First-principles data

Crystal  Symmetry  Method  Result  experiment
soluble anhydrite (calcium sulphate)  P6422, No. 181  r2SCAN shifted to the HSE06 gap  refractive index in the long-wavelength limit 1.55; high-frequency relative permittivity 2.41; index of refraction at 589 nm 1.56; static electronic birefringence 0.036; birefringence (λ = 589 nm) 0.038; Abbe number (νd) 77  refractive index 1.505 (soluble anhydrite); CaSO4 (anhydrite, Cmcm): electronic permittivity 2.5 (polycrystal, at optical frequencies), size of the birefringence 0.044 (at 589 nm)
K2NiCl2F2  C2/m, No. 12  r2SCAN+U shifted to the HSE06 gap  refractive index in the long-wavelength limit 1.60; high-frequency relative permittivity 2.56; index of refraction at 589 nm 1.62; static electronic birefringence 0.077; birefringence (λ = 589 nm) 0.086; Abbe number (νd) 47  -
germanium oxide (GeO2)  C2, No. 5  r2SCAN shifted to the HSE06 gap  refractive index in the long-wavelength limit 1.59; high-frequency relative permittivity 2.53; index of refraction at 589 nm 1.61; static electronic birefringence 0.025; birefringence (λ = 589 nm) 0.025; Abbe number (νd) 51  GeO2 (P42/mnm): electronic permittivity 4.1 (in the basal plane); GeO2 (hexagonal, P3121): size of the birefringence 0.04; GeO2 (quartz, P3121): refractive index 1.735
MgRuF6  R-3, No. 148  r2SCAN shifted to the HSE06 gap  refractive index in the long-wavelength limit 1.61; high-frequency relative permittivity 2.59; index of refraction at 589 nm 1.65; static electronic birefringence 0.023; birefringence (λ = 589 nm) 0.042; energy at which direct absorption first reaches 1 per micrometre 2.57 eV  -
CeS2Br2  C2/m, No. 12  r2SCAN+rVV10 shifted to the HSE06 gap  refractive index in the long-wavelength limit 2.31; high-frequency relative permittivity 5.34; index of refraction at 589 nm 3.14; static electronic birefringence 0.208; birefringence (λ = 589 nm) 1.664; energy at which direct absorption first reaches 1 per micrometre 1.85 eV  -
BaAlSi4O3N5  Cmc21, No. 36  r2SCAN shifted to the HSE06 gap  refractive index in the long-wavelength limit 1.83; high-frequency relative permittivity 3.35; index of refraction at 589 nm 1.86; static electronic birefringence 0.054; birefringence (λ = 589 nm) 0.060; Abbe number (νd) 46  -
Y2Be2FeSi2O10  P21/c, No. 14  r2SCAN+U shifted to the HSE06 gap  refractive index in the long-wavelength limit 1.81; high-frequency relative permittivity 3.29; index of refraction at 589 nm 1.83; static electronic birefringence 0.037; birefringence (λ = 589 nm) 0.040; Abbe number (νd) 55  -
BaFe2I8  C2/m, No. 12  r2SCAN+U+rVV10 shifted to the HSE06 gap  refractive index in the long-wavelength limit 2.13; high-frequency relative permittivity 4.55; index of refraction at 589 nm 2.48; static electronic birefringence 0.102; birefringence (λ = 589 nm) 0.218; energy at which direct absorption first reaches 1 per micrometre 2.33 eV  -
C2H8N8O6  P-1, No. 2  r2SCAN+rVV10 shifted to the HSE06 gap  refractive index in the long-wavelength limit 1.87; high-frequency relative permittivity 3.50; index of refraction at 589 nm 2.02; static electronic birefringence 0.628; birefringence (λ = 589 nm) 0.919; energy at which direct absorption first reaches 1 per micrometre 2.64 eV  -
aluminum orthovanadate (AlVO4)  C2221, No. 20  r2SCAN shifted to the HSE06 gap  refractive index in the long-wavelength limit 1.62; high-frequency relative permittivity 2.64; index of refraction at 589 nm 1.66; static electronic birefringence 0.000; birefringence (λ = 589 nm) 0.001; Abbe number (νd) 23  -
RbSrBr2Cl  Cmcm, No. 63  r2SCAN+rVV10 shifted to the HSE06 gap  refractive index in the long-wavelength limit 1.68; high-frequency relative permittivity 2.83; index of refraction at 589 nm 1.71; static electronic birefringence 0.024; birefringence (λ = 589 nm) 0.027; Abbe number (νd) 40  -
C6H7K2NO9S  P-1, No. 2  r2SCAN+rVV10 shifted to the HSE06 gap  refractive index in the long-wavelength limit 1.78; high-frequency relative permittivity 3.18; index of refraction at 589 nm 1.97; static electronic birefringence 0.625; birefringence (λ = 589 nm) 1.033; energy at which direct absorption first reaches 1 per micrometre 2.75 eV  -
SrI2·6H2O  P321, No. 150  r2SCAN+rVV10 shifted to the HSE06 gap  refractive index in the long-wavelength limit 1.68; high-frequency relative permittivity 2.82; index of refraction at 589 nm 1.71; static electronic birefringence 0.052; birefringence (λ = 589 nm) 0.053; Abbe number (νd) 33  refractive index 1.649 (powder, at 589 nm, in the basal plane, grain immersion in white light)
KCu2IBr2  P21/m, No. 11  r2SCAN+rVV10 shifted to the HSE06 gap  refractive index in the long-wavelength limit 2.00; high-frequency relative permittivity 3.99; index of refraction at 589 nm 2.06; static electronic birefringence 0.062; birefringence (λ = 589 nm) 0.080; Abbe number (νd) 20  -
FrPaO3  Pm-3m, No. 221  r2SCAN shifted to the HSE06 gap with spin–orbit coupling  refractive index in the long-wavelength limit 2.06; high-frequency relative permittivity 4.26; index of refraction at 589 nm 2.11; Abbe number (νd) 33; energy at which direct absorption first reaches 1 per micrometre 4.60 eV; calculated E_onset − Eg 0.83 eV  -
Rb2Tb2ZrS6  C2/m, No. 12  r2SCAN+rVV10 shifted to the HSE06 gap  refractive index in the long-wavelength limit 2.23; high-frequency relative permittivity 4.98; index of refraction at 589 nm 2.38; static electronic birefringence 0.166; birefringence (λ = 589 nm) 0.227; Abbe number (νd) 10  -
NaAuNpTe3  Cmcm, No. 63  r2SCAN+rVV10 shifted to the HSE06 gap  refractive index in the long-wavelength limit 3.21; high-frequency relative permittivity 10.3; index of refraction at 589 nm 3.34; static electronic birefringence 0.312; birefringence (λ = 589 nm) 0.535; energy at which direct absorption first reaches 1 per micrometre 1.35 eV  -
RbMgVO4  F-43m, No. 216  r2SCAN shifted to the HSE06 gap  refractive index in the long-wavelength limit 1.63; high-frequency relative permittivity 2.65; index of refraction at 589 nm 1.66; Abbe number (νd) 29; energy at which direct absorption first reaches 1 per micrometre 5.52 eV; calculated E_onset − Eg 0.23 eV  -
BaCeCrN4  P21/m, No. 11  r2SCAN shifted to the HSE06 gap  refractive index in the long-wavelength limit 2.69; high-frequency relative permittivity 7.26; index of refraction at 589 nm 3.14; static electronic birefringence 0.342; birefringence (λ = 589 nm) 0.623; energy at which direct absorption first reaches 1 per micrometre 2.37 eV  -
Ba2FeGe2O7  P-421m  r2SCAN+U shifted to the HSE06 gap  refractive index in the long-wavelength limit 1.78; high-frequency relative permittivity 3.16; index of refraction at 589 nm 1.81; static electronic birefringence 0.027; birefringence (λ = 589 nm) 0.026; energy at which direct absorption first reaches 1 per micrometre 3.87 eV  -
SrNpN3  C2/m  r2SCAN shifted to the HSE06 gap  refractive index in the long-wavelength limit 3.25; high-frequency relative permittivity 10.6; index of refraction at 589 nm 3.31; static electronic birefringence 0.709; birefringence (λ = 589 nm) 0.241; energy at which direct absorption first reaches 1 per micrometre 1.39 eV  -
LiRhI4  C2/m, No. 12  r2SCAN+rVV10 shifted to the HSE06 gap  refractive index in the long-wavelength limit 2.76; high-frequency relative permittivity 7.63; index of refraction at 589 nm 3.76; static electronic birefringence 0.086; birefringence (λ = 589 nm) 0.309; energy at which direct absorption first reaches 1 per micrometre 1.90 eV  -
Rb5TcO4F2  Amm2, No. 38  r2SCAN shifted to the HSE06 gap  refractive index in the long-wavelength limit 1.64; high-frequency relative permittivity 2.69; index of refraction at 589 nm 1.68; static electronic birefringence 0.023; birefringence (λ = 589 nm) 0.034; energy at which direct absorption first reaches 1 per micrometre 2.85 eV  -
Fe2O(BO3)  Pmc21, No. 26  r2SCAN+U shifted to the HSE06 gap  refractive index in the long-wavelength limit 2.46; high-frequency relative permittivity 6.03; index of refraction at 589 nm 1.88; static electronic birefringence 0.848; birefringence (λ = 589 nm) 0.755; energy at which direct absorption first reaches 1 per micrometre 0.77 eV  -
C2H5LiO2  Pbca, No. 61  r2SCAN+rVV10 shifted to the HSE06 gap  refractive index in the long-wavelength limit 1.55; high-frequency relative permittivity 2.42; index of refraction at 589 nm 1.57; static electronic birefringence 0.019; birefringence (λ = 589 nm) 0.020; Abbe number (νd) 67  -
Na2PmYF8  I-4m2  r2SCAN shifted to the HSE06 gap  refractive index in the long-wavelength limit 1.47; high-frequency relative permittivity 2.15; index of refraction at 589 nm 1.47; static electronic birefringence 0.007; birefringence (λ = 589 nm) 0.008; Abbe number (νd) 96  -
CsTmS2  R-3m, No. 166  r2SCAN+rVV10 shifted to the HSE06 gap  refractive index in the long-wavelength limit 2.17; high-frequency relative permittivity 4.72; index of refraction at 589 nm 2.26; static electronic birefringence 0.045; birefringence (λ = 589 nm) 0.055; Abbe number (νd) 17  -
Ca2Sn2S5  Cmc21, No. 36  r2SCAN+rVV10 shifted to the HSE06 gap  refractive index in the long-wavelength limit 2.47; high-frequency relative permittivity 6.12; index of refraction at 589 nm 2.77; static electronic birefringence 0.035; birefringence (λ = 589 nm) 0.182; energy at which direct absorption first reaches 1 per micrometre 1.98 eV  -
Ti4V2O9  Cc, No. 9  r2SCAN+U shifted to the HSE06 gap  refractive index in the long-wavelength limit 2.79; high-frequency relative permittivity 7.78; index of refraction at 589 nm 3.54; static electronic birefringence 0.237; birefringence (λ = 589 nm) 0.267; energy at which direct absorption first reaches 1 per micrometre 1.62 eV  -
NaPb2AcSe4  I4/mmm, No. 139  r2SCAN+rVV10 shifted to the HSE06 gap  refractive index in the long-wavelength limit 3.21; high-frequency relative permittivity 10.3; index of refraction at 589 nm 4.12; static electronic birefringence 0.067; birefringence (λ = 589 nm) 0.102; energy at which direct absorption first reaches 1 per micrometre 1.44 eV  -
K3Li2HgF9  P-3m1, No. 164  r2SCAN shifted to the HSE06 gap  refractive index in the long-wavelength limit 1.96; high-frequency relative permittivity 3.86; index of refraction at 589 nm 1.56; static electronic birefringence 0.256; birefringence (λ = 589 nm) 0.791; energy at which direct absorption first reaches 1 per micrometre 1.32 eV  -
YbAlPO  Pmc21, No. 26  r2SCAN shifted to the HSE06 gap  refractive index in the long-wavelength limit 2.79; high-frequency relative permittivity 7.78; index of refraction at 589 nm 2.92; static electronic birefringence 0.248; birefringence (λ = 589 nm) 0.418; energy at which direct absorption first reaches 1 per micrometre 1.60 eV  -